According to MACE-MPA-0 (machine-learned potential), intermetallic NiIn in Cmmm (at 9 GPa) has a volume per atom of 14.7 A^3/atom.

According to r2SCAN meta-GGA, Rb2K2AuBr2Cl in P2/m (+1.2% biaxial strain in the (001) plane) has a volume per atom of 38.2 A^3/atom.

At the r2SCAN meta-GGA level, the strontium magnesium telluride SrMg5Te6 in C2/m shows a volume per atom of 28.2 A^3/atom.

According to r2SCAN meta-GGA, the cesium palladium bromide CsPdBr3 in P63/mmc has a volume per atom of 30.9 A^3/atom.

According to DFT (PBEsol), the tungsten aluminum indium sulfide W2AlInS8 in Cm has a volume per atom of 18.9 A^3/atom.

According to BEEF-vdW, TaRh2Al in P4/mmm has a volume per atom of 14.8 A^3/atom.

At the DFT (PBEsol) level, lithium hexafluoroniobate (LiNbF6) in R-3 shows a volume per atom of 14.8 A^3/atom.

At the DFT (PBEsol) level, Ta2NbRu3 in P4/mmm (at 20 GPa) shows a volume per atom of 14.5 A^3/atom.

At the MACE-MPA-0 (machine-learned potential) level, the copper zinc silicide Cu2ZnSi2 in C2/m (-2% biaxial strain in the (001) plane) shows a volume per atom of 14.7 A^3/atom.

At the GFN1-xTB (tight binding) level, the tungsten molybdenum rhenium selenide W2MoReSe8 in Imm2 (+3% biaxial strain in the (010) plane) (remark: doubtful: it relaxed to a cell whose proportions differ from the given one's by over 8%) shows a volume per atom of 20.0 A^3/atom.

At the r2SCAN meta-GGA level, Ti3Sn in Cmcm (-1.5% biaxial strain in the (001) plane) shows a volume per atom of 17.4 A^3/atom.

As measured, CO2 (Pa-3) at ambient pressure has a volume of 14.82 Å³/atom (150 K, diffraction). At the DFT-LDA level, carbon dioxide (CO2) in P42/mnm (at 6 GPa) shows a volume per atom of 10.0 A^3/atom.

At the PET-OMat-S (machine-learned potential) level, GeSi4C5 in Cm shows a volume per atom of 10.8 A^3/atom.

According to r2SCAN meta-GGA, the cobalt arsenide Co3As in Pm-3n has a volume per atom of 11.7 A^3/atom.

At the DFT (PBEsol) level, AlInBi4Se8 in P2/m (+2% uniaxial strain along [100]) (remark: doubtful: it relaxed to a cell whose proportions differ from the given one's by over 8%) shows a volume per atom of 26.0 A^3/atom.

At the r2SCAN+D3(BJ) level, ScSb3Se4TeS in Pm shows a volume per atom of 27.3 A^3/atom.

At the r2SCAN meta-GGA level, FeAsP in P2/m shows a volume per atom of 13.8 A^3/atom.

According to SG4, Ti2IrPtCu2Al2 in P-4m2 has a volume per atom of 13.9 A^3/atom.

According to DFT (PBEsol), MgIn2SiTeSe3 in Cm has a volume per atom of 26.1 A^3/atom.

According to DFT (PBEsol), intermetallic Sc3RuIr2Al3 in P-62m (-1.2% uniaxial strain along [0001]) has a volume per atom of 16.3 A^3/atom.

According to optPBE-vdW, intermetallic TaTiAl6 in Cmme (at 8 GPa) has a volume per atom of 15.1 A^3/atom.

At the revTPSS level, BaAl2SnO6 in P4/mmm shows a volume per atom of 10.7 A^3/atom.

According to DFT (PBEsol), Ga3B2SbN3As3 in P31m (at 4.5 GPa) has a volume per atom of 14.1 A^3/atom.

At the GAM level, the cobalt copper selenide Co4CuSe8 in F-43m (-0.5% biaxial strain in the (111) plane) shows a volume per atom of 20.2 A^3/atom.